{"formula": "silica (SiO2)", "sg": "#9", "case": "-1.5% uniaxial strain along [100]", "measured": "unstrained SiO2 (P42/mnm): optical gap 8.75 eV (single crystal, 290 K, optical absorption threshold)", "xc": "HSE06@PBE", "theoretical direct band gap [eV]": 7.390}
{"formula": "Sr2HfGeO6", "sg": "Fm-3m", "xc": "r2SCAN meta-GGA", "theoretical bandgap energy [eV]": 5.32}
{"formula": "cubic SrHfO3", "sg": "Pm-3m", "measured": "SrHfO3 (monoclinic): formation enthalpy -1827 kJ/mol", "xc": "DFT-LDA", "formation energy from the elements [eV per atom]": -3.77}
{"formula": "anatase-type tin dioxide", "measured": "SnO2 (P42/mnm): volume 11.97 Å³/atom (diffraction)", "xc": "DFT (PBE)", "average volume per atom [Å3/atom]": 14.5}
{"formula": "CsInMo2O8", "sg": "#164", "xc": "DFT (PBEsol)", "ε(0)": 6.5}
{"formula": "mu-Co7Nb6", "sg": "#166", "case": "+2% biaxial strain in the (0001) plane", "xc": "PET-OMat-S (machine-learned potential)", "average volume per atom [Å3/atom]": 14.1}
{"formula": "Pb3Ge3WO12", "sg": "R3", "case": "+2% biaxial strain in the (0001) plane", "xc": "PET-OMat-S (machine-learned potential)", "average volume per atom [Å3/atom]": 18.6}
{"formula": "D019 Ti3Sn", "sg": "P63/mmc", "xc": "DFT-LDA", "average volume per atom [Å3/atom]": 17.0}